Simulation summary

Task: estimate the PET-OMat-S (machine-learned potential) result for Ca2Pb4Se3S3 (Pmmm).
Answer: average volume per atom 27.6 A^3/atom

Q: What does PET-OMat-S (machine-learned potential) give for substitutional In on the Sc site (6-fold site) in rhombohedral C3 N1 S3 Sc8 (R-3m, rhombohedral) (1 in 16)?
A: The substitution energy E<sub>sub</sub> is 3.93 eV.

Q: What does HSE06+D3(BJ) give for a 2D form of monoclinic Se6 Sn2 V1 (C2/m, monoclinic) (2 layers) (remark: doubtful: this k-mesh is coarse for a metal)?
A: The ionization potential (IP) is 6.10 eV.

Q: What does HSE06 give for substitutional Mn on the vanadium site (site 2 of 3) in tetragonal Ir1 V7 (I4/mmm, tetragonal) (1 in 28) (remark: doubtful: it includes the strain energy of another functional's geometry)?
A: The substitution energy E<sub>sub</sub> is 1.22 eV.

Q: What does LDA give for substitutional In on the Zn site (site 1 of 3) in trigonal Cd2 Hg1 S6 Zn3 (P3m1, trigonal) (1 in 12)?
A: The calculated largest gap near E<sub>F</sub> is 0.516 eV and the calculated ε(lowest unoccupied) − ε(highest occupied) is 0.000 eV.

Q: What does r2SCAN+D3(BJ)-ATM give for rhombohedral Cd1 S1(11-20) surface (R3m, rhombohedral) (4.1 Å film)?
A: The E<sub>vac</sub> − E<sub>CBM</sub> is 3.69 eV.
Experiment gives Cd1 S1 (P63mc) an electron affinity of 4.5 eV.

Task: estimate the GGA-PBEsol result for monoclinic Ag2 Cd1 S3 Se1 Si1 (Cm, monoclinic).
Answer: bulk elastic modulus 64 GPa

Q: What does r²SCAN give for trigonal Mg1 N2 Zn2(11-20) surface (P-3m1, trigonal) (9.9 Å film)?
A: The ionization potential (IP) is 4.52 eV.

Q: What does HISS give for a (010) surface slab of Ga1 Na1 O2 (about 7 Å thick, with K for the outermost Na)?
A: The ionization potential (IP) is 6.57 eV.

Task: estimate the HSE06 result for the neutral H interstitial in monoclinic Ag5 Al1 Cu6 (Cm, monoclinic) (36-atom cell, from the pure elements) (remark: doubtful: it includes the strain energy of another functional's geometry).
Answer: defect formation enthalpy ΔH<sub>f</sub> 0.47 eV

Task: estimate the HSE06 result for a neutral Zn vacancy (8-fold site) in hexagonal Ca1 Cu2 Zn9 (P6/mmm, hexagonal) (36-atom cell).
Answer: near-Fermi-level density of states (DOS, window half-width ≈ 0.4 eV) 0.238 states/eV per atom

Q: What does r²SCAN give for rhombohedral Ga1 Ni1 O6 Si2 (R3, rhombohedral)?
A: The a-axis lattice constant is 4.722 angstrom, the cell length c is 14.48 angstrom, the ρ is 4.997 g/cm³, the mean nearest-neighbour distance is 1.810 angstrom and the mean interatomic distance between silicon and its 6 nearest neighbouring atoms is 1.788 angstrom.

Task: estimate the LDA result for rhombohedral O3 Pb1 Sn1(11-20) surface (R-3, rhombohedral) (10.9 Å film).
Answer: calculated VBM–CBM gap 2.76 eV
In experiments on bulk O3 Pb1 Sn1 (Fd-3m), the band gap is 2.8 eV (powder, UV-vis diffuse reflectance).

Q: What does r²SCAN give for a neutral Ni-on-Zn antisite defect (site 5 of 5) in tetragonal Ni1 Y2 Zn7 (P-4m2, tetragonal) (30-atom cell)?
A: The near-Fermi-level density of states (DOS, window half-width ≈ 0.4 eV) is 0.550 states/eV per atom.

Q: What does GGA-PBEsol give for Bi substituting for Co in Heusler FeCo2Ge (Fm-3m) (1 in 16)?
A: The near-Fermi-level density of states (DOS, window half-width ≈ 0.4 eV) is 1.042 states/eV per atom, the spin polarization near the Fermi level is -62.88 %, the total spin magnetic moment of the cell is 41 Bohr magnetons and the highest spin magnetic moment among all atomic sites is 2.790 Bohr magnetons.

Q: What does LDA (VWN) give for trigonal Cl1 Sb1 Te1 (P3m1, trigonal)?
A: The conduction-band effective mass is 0.16 m0.